Simulation summary

DFT (LDA) predicts that BiSbSe2Te (R3m) has a shear modulus (VRH average) of 28.65 GPa, a Hill Young's modulus E_H of 71.46 GPa, a second-order elastic constant C11 of 93.24 GPa, a second-order elastic constant C12 of 27.86 GPa and a second-order elastic constant C13 of 32.03 GPa.

PET-MAD-S 1.6 (machine-learned potential) predicts that PbSi4CGe4 (R3m) has a shear modulus (VRH average) of 19.09 GPa, a Hill Young's modulus E_H of 50.71 GPa, a second-order elastic constant C11 of 115.2 GPa, a second-order elastic constant C12 of 38.01 GPa, a second-order elastic constant C13 of 23.39 GPa and a second-order elastic constant C33 of 64.86 GPa.

PET-OMat-S (machine-learned potential) predicts that Mn2CoPdSb2 (R3m) has a shear modulus (VRH average) of 39.12 GPa, a Hill Young's modulus E_H of 104.5 GPa, a second-order elastic constant C11 of 155.5 GPa, a second-order elastic constant C12 of 82.34 GPa, a second-order elastic constant C13 of 78.24 GPa and a second-order elastic constant C33 of 163.4 GPa.

SevenNet-l3i5 (machine-learned potential) gives SrBa2F6 (P-3m1) a shear modulus (VRH average) of 26.01 GPa, a Hill Young's modulus E_H of 68.19 GPa, a second-order elastic constant C11 of 92.62 GPa, a second-order elastic constant C12 of 44.11 GPa, a second-order elastic constant C13 of 42.80 GPa and a second-order elastic constant C33 of 96.30 GPa.

PBE+D3(BJ) gives wurtzite MgSe (P63mc) a shear modulus (VRH average) of 14.03 GPa, a Hill Young's modulus E_H of 38.45 GPa, a second-order elastic constant C11 of 69.60 GPa, a second-order elastic constant C12 of 43.68 GPa and a second-order elastic constant C13 of 37.32 GPa.

WC gives B1 GaN a shear modulus (VRH average) of 163.3 GPa, a Hill Young's modulus E_H of 399.1 GPa, a second-order elastic constant C11 of 372.7 GPa, a second-order elastic constant C12 of 172.5 GPa and a second-order elastic constant C44 of 226.6 GPa. As measured, GaN (P63mc) has a shear modulus of 123 GPa (isotropic average of measured elastic constants) and a Young's modulus of 295 GPa (nanoindentation).

DFT-PBE predicts that InP (P63mc) (with the lattice vectors of InAs) has a shear modulus (VRH average) of 27.80 GPa, a Hill Young's modulus E_H of 64.98 GPa, a second-order elastic constant C11 of 72.63 GPa, a second-order elastic constant C12 of 16.58 GPa, a second-order elastic constant C13 of 8.70 GPa and a second-order elastic constant C33 of 80.88 GPa. In the lab, unstrained InP (F-43m) shows a shear modulus of 34 GPa and a Young's modulus of 86 GPa.

EAM (force field) gives TiMo3 (R-3m) a shear modulus (VRH average) of 101.4 GPa, a Hill Young's modulus E_H of 262.5 GPa, a second-order elastic constant C11 of 349.5 GPa, a second-order elastic constant C12 of 145.7 GPa, a second-order elastic constant C13 of 142.6 GPa and a second-order elastic constant C33 of 356.6 GPa.